DFT results

* ZrSe₂Cl₂ (space group No. 12): rev-vdW-DF2 energy of formation -1.46 eV/atom
* VAl intermetallic (space group No. 8): HSE calculated band gap 0.00 eV
* SrMgSbH (space group No. 156): DFT-LDA energy of formation -0.80 eV/atom
* Sr₂Ca₂Sb₂S (space group No. 139): HSE calculated smallest direct gap 1.694 eV
* lanthanum aluminum tantalum oxide LaAlTa₂O₈ (space group No. 65): MACE-MPA-0 (machine-learned potential) energy of formation -3.11 eV/atom
* magnesium molybdenum selenide MgMoSe₄ (space group No. 15): r²SCAN density of states within about 0.4 eV of the Fermi level 0.333 states/eV per atom
* ordered K₀.₅Na₀.₅MgSn₂O₅F (space group No. 12): HSE calculated smallest direct gap 3.756 eV
* ScPt₇ intermetallic (space group No. 225): GGA-PBEsol density of states within about 0.2 eV of the Fermi level 1.048 states/eV per atom, shear modulus (Hill average) 80.82 GPa, Young's modulus (Hill average) 219.3 GPa, elastic constant C11 335.1 GPa, elastic constant C12 216.2 GPa, elastic constant C44 99.27 GPa
* BiSbSTeSe (space group No. 8), +2% biaxial strain in the (100) plane: B1WC calculated band gap 0.68 eV
* ordered Hg₀.₈Zn₀.₂Se₀.₄Te₀.₆ (space group No. 160): r²SCAN lattice constant a 4.467 Å, lattice constant c 55.02 Å, density 7.381 g/cm³, mean distance to the nearest neighbour 2.715 Å
* magnesium lanthanum germanide MgLaGe₂ (space group No. 123), on the lattice of MgLaSn2: MACE-MPA-0 (machine-learned potential) (remark: without LO-TO splitting) top optical phonon 168 cm-1
* scheelite-type LuVO4 (space group I41/a), at 5 GPa: GGA-PBEsol (remark: without LO-TO splitting) top optical phonon 843 cm-1; vs experiment: LuVO4 (I41/a) at ambient pressure: highest zone-centre phonon 830 cm⁻¹ (Raman)
* BaCa₂Mg intermetallic (space group No. 225): rev-vdW-DF2 density of states within about 0.2 eV of the Fermi level 0.768 states/eV per atom
* beryllium cadmium mercury sulfide BeCdHgS₃ (space group No. 156): GGA-PBEsol (remark: doubtful) static permittivity 13.2
* titanium indium boride Ti₃InB (space group No. 221): GGA-PBEsol Poisson's ratio (Hill average) 0.204, longitudinal speed of sound in a polycrystal 6.864 km/s, transverse speed of sound in a polycrystal 4.184 km/s, elastic Debye temperature 549.0 K
* Ca4PCl5 (space group C2/m): GGA-PBEsol (remark: without LO-TO splitting) top optical phonon 294 cm-1